Computed values

| Compound | Symmetry | System | observed | Theory | Remark | Result |
|---|---|---|---|---|---|---|
| Mn2NiPd3Ge3 | Amm2 | - | - | GGA-PBEsol | - | cell volume per atom 13.9 Å^3/atom |
| N₂Sr₂Zn | I4/mmm | Y on the Sr site, on 1 of 10 sublattice sites | - | GGA-PBE | doubtful: it includes the strain energy of another functional's geometry | substitution energy E_sub -1.05 eV |
| gallium mononitride | - | slab model of the (110) surface, ca. 8 Å thick | - | r²SCAN | - | electron affinity χ 3.85 eV |
| rock-salt nickelous oxide(110) surface | - | film 5.8 angstroms in thickness | - | GGA-PBEsol | not the ground state | nearest-neighbor distance averaged over all atoms 1.975 angstrom; slab thickness between the outermost nuclei 4.245 angstrom; minimum nearest-neighbour distance 1.921 angstrom |
| ordered TiPtSi₀.₂₅Ge₀.₇₅ | P4̄3m | - | - | GGA-PBEsol | doubtful | static ε_r 23.9 |
| cinnabar-type cadmium(II) telluride(101̄0) surface | - | film 17.0 angstroms in thickness | - | r²SCAN | - | surface energy 0.46 J/m2 |
| AlAs₂Ga₂N(100) surface | I4̄m2 | film 5.7 angstroms in thickness | - | GGA-PBE | - | workfunction 4.71 eV |
| NbFeB | P31m | neutral Fe vacancy, 27-atom cell | - | GGA-PBEsol | - | density of states within about 0.4 eV of the Fermi energy 0.581 states/eV per atom; spin polarisation of the electronic states near the Fermi level -0.39 %; maximum site-projected spin moment 0.883 μ_B |
| 1T-SnSe2 | P-3m1 | sheet, 2 layers | - | PBE+D3(BJ) | - | cleavage energy E_cl 0.37 J/m2 |
| BiGe₂SbTe₅ | Cm | - | - | PET-OMAD-S (machine-learned potential) | - | cell volume per atom 30.6 Å^3/atom |
| Al₂Ga₅Sb₇ | Imm2 | neutral vacancy on the Sb sublattice (site 4 of 4), 28-atom cell, chemical potentials of the pure elements | - | GGA-PBEsol | - | formation enthalpy 2.64 eV |
| AlB2-type tantalum diboride | - | Nb on the Ta site, +0.75% biaxial strain in the (0001) plane, 1/8 doping | - | GGA-PBEsol | doubtful: it includes the strain energy of another functional's geometry | substitution energy E_sub -0.30 eV |
| In2AlNP2 | P3m1 | (11-20) surface, 7.7 Å film | - | PBEsol+D3(BJ) | doubtful: it includes the strain energy of another functional's geometry | surface energy 1.02 J/m2 |
| O₄SbV | P4/nbm | - | - | GGA-PBEsol | - | cell volume per atom 11.6 Å^3/atom |
| rutile titanium(IV) oxide | P4₂/mnm | - | band gap 3.1 eV (rutile, nominal reported gap) | GGA-PBE | - | calculated widest DOS gap near the Fermi level E_F 1.822 eV; calculated energy gap between occupied and unoccupied states 1.822 eV |
| Sc2AlGaO6 | R3 | - | - | MACE-MPA-0+D3(BJ) (machine-learned potential) | - | v_t (polycrystal) 4.461 km s⁻¹; Debye temperature (elastic) 681.0 K |
| CoMoTa₂(110) surface | Fm3̄m | film 8.8 angstroms in thickness | - | GGA-PBE | - | density of states within about 0.2 eV of the Fermi energy 0.849 states/eV per atom; spin polarisation of the electronic states near the Fermi level 9.48 %; maximum site-projected spin moment 0.785 μ_B |
| ordered Mg₀.₅Zn₀.₅Se(112̄0) surface | P3m1 | film 8.2 angstroms in thickness | - | LDA | - | VBM depth below vacuum 6.30 eV |
| yttrium orthotantalate | P2₁ | - | - | MACE-MPA-0+D3(BJ) (machine-learned potential) | - | B_0 157 GPa |
| FeTi | - | slab model of the (110) surface, ca. 12 Å thick | - | AM05 | - | workfunction 4.04 eV |
| GdNaO₂(001) surface | I4₁/amd | film 10.6 angstroms in thickness | - | GGA-PBE | - | electron affinity χ 1.45 eV |
| ferroelectric orthorhombic hafnium(IV) oxide | - | N on the O site (3-fold site), on 1 of 16 sublattice sites | - | GGA-PBE | - | total spin magnetic moment of the cell 1 μ_B; maximum site-projected spin moment 0.591 μ_B |
| ordered Zr₀.₅Hf₀.₅Se₂(100) surface | I4̄m2 | film 10.5 angstroms in thickness | - | GGA-PBEsol | - | electron affinity χ 5.32 eV |
| lithium aluminum tetrabromide | Cmmm | - | - | GGA-PBEsol | - | unit cell dimension a 8.386 angstrom; b lattice parameter 9.595 angstrom; unit-cell parameter c 3.731 angstrom |
| ordered Mg₀.₂Zn₀.₈O(100) surface | I4̄ | film 7.2 angstroms in thickness | Mg0.2Zn0.8O (P63mc): electron affinity 3.7 eV (film, UPS and UV-vis Tauc gap) | GGA-PBEsol | - | electron affinity χ 4.70 eV |
| Ge₂SbScSe₅ | P3m1 | - | - | rev-vdW-DF2 | - | calculated band gap 0.64 eV |
| Al₆Cu₂Mo₂Ta | Cm | neutral vacancy on the Al sublattice (next to 6 Al, 2 Cu, 3 Mo and 1 Ta), 33-atom simulation cell | - | r²SCAN | - | density of states within about 0.4 eV of the Fermi energy 0.454 states/eV per atom |
| 2H-gallium(III) antimonide(112̄0) surface | - | film 6.5 angstroms in thickness | GaSb (F-43m): ionisation energy 4.76 eV | GGA-PBEsol | - | VBM depth below vacuum 4.95 eV |
| HgMg₃O₆Zn₂ | C2 | - | - | MACE-MPA-0 (machine-learned potential) | - | cell volume per atom 13.1 Å^3/atom |
| ClMg₂P | P6̄m2 | - | - | MACE-MPA-0 (machine-learned potential) | - | cell volume per atom 22.8 Å^3/atom |
| palladium(110) surface | Fm3̄m | film 5.6 angstroms in thickness | - | PBE+SOC | - | density of states within about 0.2 eV of the Fermi energy 2.425 states/eV per atom |
| BaSbBr | Fdd2 | (010) surface, 5.1 Å film | - | PW91 | - | VBM depth below vacuum 3.46 eV |